We ran WC on CaCd2As2 (P-3m1) and found that its calculated direct band gap is 0.365 eV.
We ran PBE+D3(BJ) on a sheet of PbF4 (I4/mmm) (3 layers) and found that its CBM effective mass is 0.84 mₑ.
We ran r2SCAN on monoclinic Tl3AsSe2S (Cm) and found that its calculated bandgap is 0.97 eV.
We ran r2SCAN on K3SbS4 (I-43m) and found that its volume per atom is 29.1 Å³/atom. Measurements on K3SbS4 (Cmc21) find a volume of 29.12 Å³/atom (diffraction).
We ran HSE06@PBE on the (001) surface plane of tetragonal Rb5H4Cl (I4/mmm) (slab thickness = 12.4 Å) and found that its electron affinity is 0.72 eV.
When a B_N center in trigonal Ti3CN2 (P-3m1) (dopant: B, 12.5%) is calculated with PBE, the DOS near E_F (about ±0.4 eV) is 0.321 states/eV per atom.
When a neutral V_Ge center in orthorhombic ordered Ge0.5Si2.5C (Amm2) (32-atom supercell) is calculated with r²SCAN+rVV10 (remark: doubtful: the average over energy may be far from the value at the Fermi level itself, and can even change the other way), the DOS near E_F (about ±0.4 eV) is 0.154 states/eV per atom.
When a Cl_O center (site 4 of 4) in monoclinic WHfO4 (Pc) (site fraction 1/16) is calculated with PBE, the DOS near E_F (about ±0.4 eV) is 0.351 states/eV per atom.
When a (100) film of WP (about 9 Å thick) is calculated with r2SCAN, the work function Φ is 5.02 eV.
We ran HSE06 on trigonal SnSi5C6 (P3m1) and found that its calculated largest gap near E_F is 1.760 eV and its calculated highest occupied to lowest unoccupied eigenvalue gap is 1.760 eV.
We ran PBE on a Ga_Zn center in orthorhombic ZnHgSTe (Pmm2) (site fraction 1/8) and found that its calculated highest occupied to lowest unoccupied eigenvalue gap is 0.000 eV.
When the (010) surface plane of monoclinic AlGa3N3P (Cm) (slab thickness = 5.0 Å) is calculated with LDA, the VBM depth below vacuum is 5.61 eV.